Ru$_{2}$Si [Fm$\bar{3}$m, cubic], at 8 GPa; LDA; volume 13.7 Å³ per atom
WRh2Ni [I4/mmm]; AM05; volume 13.1 Å³ per atom
RhZn2Ga [P63/mmc]; r²SCAN+SOC; volume 15.1 Å³ per atom
Mo$_{2}$BaK$_{2}$O$_{8}$ [R$\bar{3}$m, rhombohedral]; r2SCAN; volume 17.1 Å³ per atom
Zn$_{2}$Pb$_{3}$S$_{4}$Te [R3m, rhombohedral]; PBEsol; volume 28.9 Å³ per atom
Cu3Au-type Mn$_{3}$Ge; MS-PBEl (remark: doubtful); volume 12.4 Å³ per atom
Zn$_{3}$Sn$_{2}$O$_{5}$ [R3m, rhombohedral]; HSE06; volume 14.9 Å³ per atom
SrBaLi$_{2}$Sb$_{2}$ [P$\bar{3}$m1, trigonal]; HSEsol+SOC; volume 28.9 Å³ per atom
β-MgAgSb [P4/nmm], +0.75% biaxial strain in the (100) plane; SCAN; volume 22.1 Å³ per atom [expt.: unstrained MgAgSb (I-4c2): volume 22.27 Å³/atom (diffraction)]
PtNiNb$_{6}$ [Pm$\bar{3}$, cubic]; PBEsol; volume 16.4 Å³ per atom
CdBe$_{4}$Te$_{5}$ [I$\bar{4}$m2, tetragonal], [001] axis strained uniaxially by +1.6%; PBEsol; volume 24.3 Å³ per atom
RuCoMo$_{2}$W [Fmm2, orthorhombic]; SOGGA11; volume 14.5 Å³ per atom
SnCu$_{2}$S$_{2}$Te [Imm2, orthorhombic], at 12 GPa; BEEF-vdW; volume 20.4 Å³ per atom
Cu$_{4}$SiP [R$\bar{3}$m, rhombohedral]; PET-OMat-S (machine-learned potential); volume 13.9 Å³ per atom
SnHgAu$_{2}$S$_{3}$Te [Cm, monoclinic]; PET-MAD-S 1.6 (machine-learned potential); volume 26.8 Å³ per atom
Ti$_{3}$Ta [I4/mmm, tetragonal]; EAM (force field); volume 17.7 Å³ per atom